First-principles data

| formula | space group | system | functional | V/N [Å^3/atom] | measured |
|---|---|---|---|---|---|
| Ga₃Hf₂Nb₃Ti₃Zr | Cmm2, no. 35 | - | HSE06 | 18 | - |
| Li₂SnO₃ (lithium stannate) | C2/c, no. 15 | - | SevenNet-0 (machine-learned potential) | 12 | - |
| AlGa₃S₄ | C2, no. 5 | - | HSE06 | 21 | - |
| β-gallium(III) oxide | C2/m, no. 12 | (001) biaxial strain, ε = +2% | GFN1-xTB (tight binding) | 12 | unstrained Ga2O3 (C2/m): volume 10.44 Å³/atom (273 K, diffraction) |
| At₆F₃LaLu₂ | Cm, no. 8 | - | PET-MAD-S 1.6+D3(BJ) (machine-learned potential) | 30 | - |
| AlAs₂B₃N₂ | Cmm2, no. 35 | - | HSE06 | 11 | - |
| AlNaSe₂ | C2, no. 5 | - | r2SCAN | 37 | AlNaSe2 (C2/c): volume 24.88 Å³/atom (diffraction) |
| NbB | P21/m | - | SevenNet-l3i5 (machine-learned potential) | 12 | NbB (Cmcm): volume 11.39 Å³/atom (diffraction) |
| MoNiTi₂ | P4/mmm, no. 123 | - | TM | 15 | - |
| Mg2AuRh | P4/mmm | - | r2SCAN+rVV10 | 16 | - |
| kesterite copper zinc tin sulfide | - | under uniaxial strain of -3% in the [001] direction | PBEsol+D3(BJ) | 19 | unstrained Cu2ZnSnS4 (I-4): volume 20.02 Å³/atom (293 K, diffraction) |
| Al₄Ti₅Y | P4/mmm, no. 123 | - | PET-OMat-S (machine-learned potential) | 18 | - |
| As₄SnY₃ | Pm3̄m, no. 221 | - | LDA | 23 | - |
| Al₅As₆Ga | P3m1, no. 156 | - | PET-OMat-S+D3(BJ) (machine-learned potential) | 23 | - |
| Cs₂I₆KLa | Fm3̄m, no. 225 | - | r2SCAN | 54 | - |
| L12 Ir₃V | - | - | r2SCAN+rVV10 | 14 | volume 13.83 Å³/atom (diffraction) |